First-principles data

crystal, space group, case, method, remark, calculated band gap [eV], measured
CaIr2O6, P-31m, on the lattice of BaIr2O6, DFT-PBEsol, -, 0.00, -
Rb2HfCl6, P-3m1, on the lattice of Rb2TiCl6, DFT-r2SCAN, -, 4.51, -
Si2CGe, I-42d, "-2.25% biaxial strain in the (001) plane, other dimensions held", r2SCAN0, -, 2.07, -
CaMg2N2, P-3m1, -1.5% uniaxial strain along [0001], DFT-PBEsol, -, 2.19, "unstrained CaMg2N2 (P-3m1): band gap = 3.25 eV (powder, optical reflectance)"
Cs2SeI4, I4/mmm, -2.4% biaxial strain in the (001) plane, DD-RSH-CAM, -, 3.42, -
ScI3, "R-3, rhombohedral", -, HSE06+D3, -, 3.21, -
chalcopyrite AgAlSe2, -, +2% uniaxial strain parallel to [001], DFT-HSE06, -, 2.31, "unstrained AgAlSe2 (chalcopyrite, I-42d): band gap = 2.55 eV"
WIr2Cu, I4/mmm, -, HSEsol, -, 0.00, -
Mg3V2O8, "Cmce, orthorhombic", +1.2% uniaxial strain parallel to [001], mBEEF, -, 3.66, "unstrained Mg3V2O8 (Cmce): optical gap = 3.85 eV (fundamental absorption boundary, optical absorption)"
cubic antiperovskite Mg3NP, -, -, WC, -, 1.74, -
RbAsSe3, "Immm, orthorhombic", -, r2SCANh+SOC, -, 1.38, -
La6AsP3Se2, "C2, monoclinic", (100) in-plane biaxial strain of +2.4%, DFT-PBEsol, -, 0.00, -
In2ZrF6, "C2/m, monoclinic", -2% uniaxial strain parallel to [100], HISS, -, 3.55, -
Tl3TaS4, "I-43m, cubic", -, EV93, -, 2.99, band gap = 2.7 eV (optical absorption edge)
Ag2SnSe2Te, "Cmc21, orthorhombic", -, HISS+SOC, -, 0.95, -
Li2HgSnTeSe3, "Cm, monoclinic", -, HISS, -, 1.76, -
CsLiSnS2, "C2/m, monoclinic", -, DFT-r2SCAN, -, 1.73, -
CdGa2, "I41/amd, tetragonal", -, HISS, -, 0.00, -
ordered Mg0.5Cd0.5Te, "R3m, rhombohedral", -3% uniaxial strain parallel to [0001], DFT-HSE06, -, 2.08, -
CuAu2NiIn, "P3m1, trigonal", constrained to the CuAu2AgIn lattice, DFT-PBEsol, -, 0.00, -
Nb3V2Cr, Cmmm, +2.4% biaxial strain in the (001) plane, rMS-RPBEl, doubtful: it relaxed to a cell whose proportions differ from the given one's by over 8%, 0.00, -
MnCN2, "P-6m2, hexagonal", -, PBEsol+SOC, -, 0.25, "MnCN2 (R-3m): band gap = 3.4 eV (powder, 295 K, N K-edge X-ray emission and absorption)"
In2S3, "Pbcn, orthorhombic", -, DFT-HSE06, -, 1.38, In2S3 (I41/amd): band gap = 2.1 eV
ordered CaS0.5Se0.5, "R-3m, rhombohedral", -, r2SCAN-L, -, 2.40, -
MnOsAl, "P4/nmm, tetragonal", -1% uniaxial strain parallel to [100], optB88-vdW, -, 0.00, -
Sc2GaAlN4, P2/m, -1% uniaxial strain along [100], evGW@r2SCAN, -, 2.67, -
H2ScBr5, "P1, triclinic", -, HSE06+D3(BJ), -, 4.08, -
MgZn5O6, "P-3m1, trigonal", 3 GPa, DFT-HSE06, -, 3.20, -
HgF, "I4/mmm, tetragonal", 2 GPa, DFT (LDA), -, 1.39, -
Lu6As2PSb3, "C2/m, monoclinic", constrained to the La6As2PSb3 lattice, DFT-HSE06, -, 0.00, -
Zr4SnPN2, "P-6m2, hexagonal", -, DFT-HSE06, -, 0.00, -
Ta3NbVN5, "P3m1, trigonal", -, DFT (LDA), -, 0.00, -